{"compound": "AlGa₂PAs₂", "space_group": "Cm", "system": "biaxial ε∥ = -1%, (001) plane", "method": "GGA-PBEsol", "electron effective mass [electron masses]": 0.35}
{"compound": "Sb₂Te₃", "space_group": "Pnma", "system": "biaxial ε∥ = +3%, (100) plane", "method": "PBE+D3(BJ)", "longest distance from Te to its first shell of neighbours [Å]": 3.376, "strain normal to the (100) plane [%]": -2.954}
{"compound": "AlCo₂Ru", "space_group": "Fm3̄m", "method": "DFT-LDA", "magnetic moment [μB per atom]": 0.92}
{"compound": "Al5InGa2Sb2As6", "space_group": "Pm", "system": "+2% uniaxial strain along [010]", "method": "HSEsol", "calculated band gap [eV]": 1.38}
{"compound": "WS₃", "space_group": "Pm3̄m", "method": "r²SCAN", "remark": "doubtful: it includes the strain energy of another functional's geometry", "formation energy [eV per atom]": -0.04}
{"compound": "ZnCdS₂", "space_group": "P3m1", "system": "biaxial ε∥ = +2.4%, (101̄0) plane", "method": "mBJ", "electron effective mass [electron masses]": 0.30}
{"compound": "MoW₂N₃", "space_group": "P3m1", "method": "r²SCAN+D3(BJ)+SOC", "density of states within about 0.4 eV of the Fermi level [states/eV per atom]": 0.651}
{"compound": "Zn₃MgO₄", "space_group": "P4̄m2", "system": "+4.5% uniaxial strain parallel to [110]", "method": "GGA-PBEsol", "mean transverse strain [%]": -1.915}
{"compound": "ScB12", "space_group": "Fm-3m", "system": "-2.25% biaxial strain in the (110) plane", "method": "LAK", "density of states within about 0.4 eV of the Fermi level [states/eV per atom]": 0.073, "energy relative to the unstrained cell [meV/atom]": 15.58, "mean in-plane stress, positive in tension [GPa]": -14.25}
{"compound": "Ga₄N", "space_group": "Pm3̄m", "system": "in the Ni₄N lattice", "method": "PET-OMat-S (machine-learned potential)", "remark": "without LO-TO splitting", "highest zone-center phonon [cm⁻¹]": 736}
{"compound": "β-Sn", "space_group": "I41/amd", "system": "-2.4% uniaxial strain along [110]", "method": "GGA-PBE", "volume [Å³ per atom]": 28.1, "experiment": "unstrained Sn (I41/amd): volume = 27.06 Å³/atom (298 K, diffraction)"}
{"compound": "VOBr", "system": "sheet", "method": "GGA-PBEsol", "density of states within about 0.2 eV of the Fermi level [states/eV per atom]": 0.792, "spin polarisation near the Fermi level [%]": 99.61, "largest spin moment on one atom [μB]": 1.476}
{"compound": "AlGaN₂", "space_group": "Pmc2₁", "system": "-3% axial strain along [010] at fixed cross-section", "method": "GGA-PBEsol", "mean distance to the nearest neighbour [Å]": 1.882, "shortest distance from Ga to its first shell of neighbours [Å]": 1.922, "longest distance from Ga to its first shell of neighbours [Å]": 1.946}
{"compound": "Cs₂TeBrF₆", "space_group": "Fm3̄m", "method": "PET-MAD-S 1.6 (machine-learned potential)", "formation energy [eV per atom]": -2.25}
{"compound": "CsKHCl", "space_group": "P4mm", "system": "-1.2% uniaxial strain along [001]", "method": "GGA-PBEsol", "remark": "without LO-TO splitting", "highest zone-center phonon [cm⁻¹]": 522}
{"compound": "Na₂ClF", "space_group": "P4/mmm", "method": "PET-MAD-S 1.6 (machine-learned potential)", "bulk modulus [GPa]": 34}
{"compound": "MgGeO3", "space_group": "C2/m", "method": "GGA-PBEsol", "shortest distance from Mg to another atom [Å]": 1.916}
{"compound": "BAs", "space_group": "P63/mmc", "system": "+4.5% uniaxial strain along [11-20], other dimensions held", "method": "DFT-LDA", "remark": "without LO-TO splitting", "highest zone-center phonon [cm⁻¹]": 786, "experiment": "unstrained BAs (zinc blende, F-43m): highest zone-centre phonon = 698 cm⁻¹ (single crystal, 294 K, Raman spectroscopy)"}
{"compound": "Al₃Ga₂InAs₆", "space_group": "Cm", "system": "biaxial ε∥ = -0.5%, (001) plane", "method": "GGA-PBEsol", "volume [Å³ per atom]": 23.6}
{"compound": "NbV3O8", "space_group": "Pmmm", "system": "+3% shear strain between [100] and [010]", "method": "GGA-PBEsol", "mean distance to the nearest neighbour [Å]": 1.928, "shortest distance from O to its first shell of neighbours [Å]": 1.914, "longest distance from O to its first shell of neighbours [Å]": 1.979}
{"compound": "Co₂Hf", "space_group": "Fd3̄m", "method": "GGA-PBEsol", "remark": "doubtful", "elastic constant C12 [GPa]": 135.0, "Poisson's ratio (Hill average)": 0.270, "longitudinal speed of sound in a polycrystal [km/s]": 5.111}
{"compound": "InGa₆N₇", "space_group": "R3̄m", "method": "PET-OMat-S (machine-learned potential)", "elastic constant C44 [GPa]": 107.2, "Poisson's ratio (Hill average)": 0.240, "longitudinal speed of sound in a polycrystal [km/s]": 6.909, "transverse speed of sound in a polycrystal [km/s]": 4.040, "elastic Debye temperature [K]": 614.2}
{"compound": "InF₃", "space_group": "Pm3̄m", "system": "biaxial ε∥ = -3.6%, (001) plane", "method": "GW (G₀W₀@PBE)", "calculated smallest direct gap [eV]": 8.616, "experiment": "unstrained InF3 (R-3c): band gap = 8.2 eV"}
{"compound": "ReMoS₄", "system": "freestanding sheet, ε_biax = +6% in plane", "method": "WC", "density of states within about 0.2 eV of the Fermi level [states/eV per atom]": 0.615}